Simulation summary

Formula, Space group, System, Functional, Remark, Result, experiment
lithium hexafluoroarsenate(V), "R-3, #148", -, DFT-PBEsol, -, lattice constant c 13.19 Å; density 3.318 g cm⁻³; mean nearest-neighbour distance 1.804 Å; shortest F–neighbor distance in the first coordination shell 1.770 Å; longest F bond length in the first coordination shell 1.770 Å, "a = 5.016, c = 13.028 Å (powder XRD)"
gallium monophosphide, "P6_3/mmc, #194", 3 GPa, rev-vdW-DF2, doubtful, lattice constant c 6.646 Å, -
Y4Se3, "R-3m, #166", -, DFT-PBEsol, doubtful, lattice constant c 38.99 Å, -
TiMg2SiO6, "R3, #146", +2.4% axial strain in the [11-20] direction, DFT-PBEsol, -, lattice constant c 13.02 Å; density 3.897 g cm⁻³; mean nearest-neighbour distance 1.856 Å; shortest Si–neighbor distance in the first coordination shell 1.751 Å; longest Si bond length in the first coordination shell 1.918 Å; average lateral strain -0.599 %, -
Pd5TlAs, P4/mmm, +2% uniaxial strain along [100], DFT-r2SCAN, -, lattice constant c 7.093 Å; density 11.56 g cm⁻³; mean nearest-neighbour distance 2.604 Å; shortest Pd–neighbor distance in the first coordination shell 2.482 Å; longest Pd bond length in the first coordination shell 2.931 Å; average lateral strain -0.758 %, "unstrained Pd5TlAs (P4/mmm): a = 4.001, c = 7.043 Å (powder XRD)"
AlTi4N3, "P6_3/mmc, #194", +2.4% axial strain in the [11-20] direction, DFT-PBE, -, lattice constant c 23.35 Å; density 4.681 g cm⁻³; mean nearest-neighbour distance 2.180 Å; shortest Al–neighbor distance in the first coordination shell 2.840 Å; longest Al bond length in the first coordination shell 3.067 Å; average lateral strain -0.497 %, "unstrained AlTi4N3 (413 MAX phase, P63/mmc): a = 2.988, c = 23.372 Å; unstrained AlTi4N3 (hexagonal, P63/mmc): density = 4.77 g/cm³ (calculated from lattice parameters)"
trinickel disulphide, "R32, #155", -1.6% axial strain in the [11-20] direction, DFT-PBEsol, -, lattice constant c 7.023 Å; density 6.241 g cm⁻³; mean nearest-neighbour distance 2.203 Å; shortest Ni–neighbor distance in the first coordination shell 2.201 Å; longest Ni bond length in the first coordination shell 2.505 Å; average lateral strain 0.557 %, "unstrained Ni3S2 (R32): a = 5.745, c = 7.139 Å; unstrained Ni3S2 (heazlewoodite, R32): density = 5.82 g/cm³ (directly measured, natural mineral)"
Fe2Pt, R32, -, DFT-PBEsol, doubtful, lattice constant c 12.88 Å, -
Ru2PtNi, P4/mmm, +1.2% uniaxial strain along [100], DFT-PBEsol, -, lattice constant c 3.797 Å; density 14.38 g cm⁻³; mean nearest-neighbour distance 2.633 Å; shortest Pt–neighbor distance in the first coordination shell 2.633 Å; longest Pt bond length in the first coordination shell 2.668 Å; average lateral strain -0.387 %, -
2H-BaMnO3, P63/mmc, +1% biaxial strain in the (10-10) plane, DFT-PBEsol, not the ground state, lattice constant c 4.901 Å; density 5.819 g cm⁻³; mean nearest-neighbour distance 2.090 Å; shortest Mn–neighbor distance in the first coordination shell 1.905 Å; longest Mn bond length in the first coordination shell 1.906 Å; strain perpendicular to the (10-10) plane -0.535 %, "unstrained BaMnO3 (BaNiO3 type, P63/mmc): a = 5.7, c = 4.8 Å (low-temperature form); unstrained BaMnO3 (β, hexagonal, P63/mmc): density = 6.07 g/cm³ (pycnometry)"
SnZnNa2O4, "C222_1, #20", -, DFT-PBEsol, doubtful, lattice constant c 7.454 Å, -
W3MoO12, P4/mmm, -1% uniaxial strain along [100], DFT-PBEsol, -, lattice constant c 3.807 Å; density 6.387 g cm⁻³; mean nearest-neighbour distance 1.891 Å; shortest Mo–neighbor distance in the first coordination shell 1.875 Å; longest Mo bond length in the first coordination shell 1.903 Å; average lateral strain 0.074 %, -
SnSi6C7, "R3m, #160", +3% axial strain in the [11-20] direction, DFT-PBE, -, lattice constant c 54.47 Å; density 3.824 g cm⁻³; mean nearest-neighbour distance 1.908 Å; shortest C–neighbor distance in the first coordination shell 1.852 Å; longest C bond length in the first coordination shell 2.067 Å; average lateral strain -0.463 %, -
RbO3Cl, "R3m, #160", -, DFT-r2SCAN, doubtful, lattice constant c 8.121 Å, "a = 6.089, c = 8.174 Å (298 K, X-ray powder diffraction)"
ordered Ta0.5Nb0.5N, "P-6m2, #187", ε_biax = +1.2% in the (10-10) plane, DFT-PBEsol, -, lattice constant c 5.597 Å; density 11.83 g cm⁻³; mean nearest-neighbour distance 2.198 Å; shortest Ta–neighbor distance in the first coordination shell 2.197 Å; longest Ta bond length in the first coordination shell 2.209 Å; strain perpendicular to the (10-10) plane -0.765 %, -
wurtzite InN, P63mc, -1.5% biaxial strain in the (10-10) plane, DFT-PBE, -, lattice constant c 5.690 Å; density 6.815 g cm⁻³; mean nearest-neighbour distance 2.167 Å; shortest N–neighbor distance in the first coordination shell 2.167 Å; longest N bond length in the first coordination shell 2.173 Å; strain perpendicular to the (10-10) plane 1.312 %, "unstrained InN (P63mc): a = 3.54, c = 5.7 Å, density = 6.88 g/cm³"
SRO327, "I4/mmm, #139", ε_biax = -2.25% in the (100) plane, DFT-PBE, -, lattice constant c 20.01 Å; density 6.122 g cm⁻³; mean nearest-neighbour distance 2.101 Å; shortest O–neighbor distance in the first coordination shell 1.941 Å; longest O bond length in the first coordination shell 2.015 Å; strain perpendicular to the (100) plane 1.452 %, "unstrained Sr3Ru2O7 (body-centred tetragonal, n=2 Ruddlesden-Popper, I4/mmm): a = 3.89, c = 20.732 Å (single crystal)"
La2RuCuSb4, P-4m2, +0.5% biaxial strain in the (100) plane, DFT-PBE, -, lattice constant c 10.29 Å; density 7.531 g cm⁻³; mean nearest-neighbour distance 2.952 Å; shortest Sb–neighbor distance in the first coordination shell 2.651 Å; longest Sb bond length in the first coordination shell 3.425 Å; strain perpendicular to the (100) plane -0.495 %, -
ZrScInC, P-6m2, -3% biaxial strain in the (10-10) plane, DFT-r2SCAN, -, lattice constant c 14.65 Å; density 6.181 g cm⁻³; mean nearest-neighbour distance 2.470 Å; shortest Sc–neighbor distance in the first coordination shell 2.295 Å; longest Sc bond length in the first coordination shell 2.361 Å; strain perpendicular to the (10-10) plane 1.604 %, -
SnZrCs4I12, "R-3m, #166", ε_biax = +2.25% in the (11-20) plane, DFT-PBE, -, lattice constant c 42.52 Å; density 4.184 g cm⁻³; mean nearest-neighbour distance 3.190 Å; shortest Sn–neighbor distance in the first coordination shell 2.910 Å; longest Sn bond length in the first coordination shell 2.921 Å; strain perpendicular to the (11-20) plane -1.289 %, -
NiCoSi4, "R-3m, #166", +2% axial strain in the [11-20] direction, DFT-PBEsol, -, lattice constant c 36.95 Å; density 4.982 g cm⁻³; mean nearest-neighbour distance 2.280 Å; shortest Si–neighbor distance in the first coordination shell 2.245 Å; longest Si bond length in the first coordination shell 2.695 Å; average lateral strain -0.540 %, -
α-lithium aluminium oxide, -, ε_biax = +1% in the (11-20) plane, DFT (LDA), -, lattice constant c 14.11 Å; density 3.457 g cm⁻³; mean nearest-neighbour distance 1.947 Å; shortest Li–neighbor distance in the first coordination shell 2.087 Å; longest Li bond length in the first coordination shell 2.099 Å; strain perpendicular to the (11-20) plane -0.282 %, "unstrained LiAlO2 (α, NaHF2 type, R-3m): a = 2.801, c = 14.214 Å; unstrained LiAlO2 (α, R-3m): density = 3.401 g/cm³"
NiCo2Fe, "P4/mmm, #123", ε_biax = -1% in the (100) plane, DFT-PBEsol, -, lattice constant c 3.468 Å; density 9.202 g cm⁻³; mean nearest-neighbour distance 2.442 Å; shortest Co–neighbor distance in the first coordination shell 2.442 Å; longest Co bond length in the first coordination shell 2.470 Å; strain perpendicular to the (100) plane 1.269 %, -
Ga6PdCe, "P4/mmm, #123", ε_biax = -3% in the (100) plane, DFT-r2SCAN, -, lattice constant c 7.573 Å; density 7.704 g cm⁻³; mean nearest-neighbour distance 2.550 Å; shortest Pd–neighbor distance in the first coordination shell 2.511 Å; longest Pd bond length in the first coordination shell 2.584 Å; strain perpendicular to the (100) plane 3.302 %, "unstrained Ga6PdCe (P4/mmm): a = 4.35, c = 7.922 Å (single crystal, single-crystal X-ray diffraction)"